tetragonal Cs$_2$FI in P4/mbm was studied in PBEsol, where its calculated band gap equals 3.16 eV.

Within PBE, a neutral missing silicon atom (VSi) (site 2 of 2) in triclinic SiGeO$_4$ in P1 (24-site supercell) is found to have a total spin magnetic moment of the cell of 4 μB and a highest spin magnetic moment among all atomic sites of 0.821 μB.

Within r2SCAN, tetragonal ThOSe in P4/nmm (remark: doubtful) is found to have an average ε$_∞$ of 7.527 and a long-wavelength refractive index n$_∞$ averaged over polarisation directions of 2.744.

YHfTi₂ in Pmm2 was studied in PBE, where its atomic volume equals 22.2 Å³/atom.

Neutral lithium at an interstitial site (Li$_\text{i}$) in rhombohedral GaAl$_3$O$_6$ (gallium aluminum oxide) in R3 (40-site supercell) was studied in PBEsol, where its largest atomic shift in the host crystal equals 0.291 Å.

Within PBEsol, tetragonal NaZnAs (sodium zinc arsenide) in P4/nmm is found to have a lattice constant a of 4.119 Å, a c-axis lattice parameter of 7.045 Å, a density of 4.538 g/cm3, a mean nearest-neighbour distance of 2.724 Å and a minimum interatomic distance of 2.567 Å. Experiment gives it a = 4.176, c = 7.088 Å (C38).

Within PBE, the ferroelectric LiTaO$_3$ (11-20) surface (5.1 Å thick film) (remark: doubtful: it includes the strain energy of another functional's geometry) is found to have a surface energy per unit area of 0.95 J/m^2.

Within LDA, Bi substituting for Ge (site 3 of 3) in Ge3Si in C2/m (16.7% Bi) is found to have a calculated E$_{gap}$ (HOMO-LUMO) of 0.000 eV.

Within PBEsol, the monoclinic Ti$_2$SiGe (100) surface in C2/m (11.1 Å thick film) is found to have a work function Φ of 3.76 eV.

monoclinic SnSi$_3$ (tin silicide) in C2/m was studied in r2SCANh, where its calculated band gap equals 0.77 eV.

A 2D form of monoclinic Ge$_2$SSe in Pm (2L) was studied in rev-vdW-DF2, where its energy of cleavage equals 0.51 J/m^2.

Within PBE+D3(BJ), orthorhombic Sr-Mg compound SrMg in Cmmm (remark: doubtful: it includes the strain energy of another functional's geometry) is found to have a mixing energy relative to Sr and Mg in the P63/mmc structure of -53.65 meV per atom.

Within LDA, the (110) surface plane of tetragonal K$_2$NaCl$_3$ (potassium sodium chloride) in I4/mmm (9.3 Å thick film) is found to have an E$_{vac}$ − E$_{CBM}$ of 1.89 eV.

Within PBE0, MgZn3S3Te in P3m1 is found to have a calculated width of the largest electronic gap close to E$_F$ of 2.055 eV and a calculated E$_{gap}$ (HOMO-LUMO) of 2.055 eV.

The (010) surface plane of orthorhombic PtNiSi$_2$ (platinum nickel silicide) in Pmn2$_1$ (10.7 Å thick film) was studied in PBE, where its surface energy per unit area equals 1.81 J/m^2.

rutile (TiO$_2$) was studied in PBE (remark: doubtful: it includes the strain energy of another functional's geometry), where its enthalpy of formation equals -2.99 eV per atom. In the lab, it shows a formation enthalpy of -225.7 kcal/mol (rutile).

Aluminum replacing germanium (AlGe) in beta-Ge$_3$N$_4$ in P6$_3$/m (dopant: Al, 16.7%) was studied in LAK, where its calculated width of the largest electronic gap close to E$_F$ equals 3.091 eV and its calculated E$_{gap}$ (HOMO-LUMO) equals 0.000 eV.

Within MACE-MPA-0 (machine-learned potential), tetragonal BaSr$_2$PbO (barium strontium lead oxide) in P4/mmm is found to have a K$_0$ of 41 GPa.

Within LDA, the trigonal Te (0001) surface (13.9 Å thick film) is found to have a surface energy per unit area of 0.71 J/m^2.

monoclinic ZnGeO$_3$ in C2/m was studied in PBE, where its atomic volume equals 11.8 Å³/atom.

Within PBEsol, cubic CaZrO3 in Pm-3m is found to have an atomic volume of 13.7 Å³/atom. As measured, it has a volume of 12.99 Å³/atom (diffraction).

Within SevenNet-l3i5 (machine-learned potential), the (11-20) surface plane of trigonal NbVC (niobium vanadium carbide) in P3m1 (6.0 Å thick film) is found to have a surface energy per unit area of 2.94 J/m^2.

Within PBEsol, the (110) surface of zinc-blende GaAs in F-43m (16.3 Å film) is found to have an E$_{vac}$ − E$_{CBM}$ of 4.09 eV. When it is measured, the electron affinity is 4.07 eV (single crystal, (110) face, photoelectric threshold minus gap).

Within HSE06@PBE, monoclinic Mg$_3$CdH$_2$F$_6$ in C2/m is found to have a calculated band gap of 6.54 eV.

Within PBE, the monoclinic TiTaGe$_2$Si$_2$ (100) surface in C2 (8.6 Å thick film) is found to have a mean nearest-neighbour distance of 2.606 Å, a film thickness (nucleus to nucleus) of 7.050 Å and a minimum interatomic distance of 2.566 Å.

Within PBE, the 2H-CuInO$_2$ (11-20) surface (5.0 Å thick film) is found to have a calculated lowest direct bandgap of 0.288 eV.

tetragonal Cd$_2$PbO$_4$ (cadmium lead oxide) in I4/mmm was studied in WC, where its mean density of states in a window of roughly ±0.4 eV centred on E$_F$ equals 0.090 states/eV per atom.

Within MACE-MPA-0 (machine-learned potential), boron replacing carbon (BC) in tetragonal TaSiC$_2$ in P-4m2 (1 in every 16 substituted) is found to have a ΔE$_{sub}$ of 1.00 eV.

Within LDA, cubic BaTiO$_3$ (barium titanium oxide) in Pm-3m is found to have a Γ-point frequency of the computational cell's topmost phonon branch of 771.6 1/cm.

trigonal TiNbAlC (titanium niobium aluminum carbide) in P-3m1 was studied in rSCAN, where its mean density of states in a window of roughly ±0.4 eV centred on E$_F$ equals 0.327 states/eV per atom.

A neutral missing silicon atom (VSi) (site 6 of 9) in triclinic Ge$_5$Si$_9$ in P1 (supercell size: 28 atoms, chemical potential limit: Ge-rich) was studied in MACE-MPA-0 (machine-learned potential), where its defect formation enthalpy ΔH$_f$ equals 2.17 eV.

Gallium replacing tin (GaSn) (site 1 of 2) in trigonal Sn$_3$N$_4$ (tin nitride) in P31c (1 in every 12 substituted) was studied in r2SCAN (remark: doubtful), where its total spin magnetic moment of the cell equals 0.499 μB and its highest spin magnetic moment among all atomic sites equals 0.134 μB.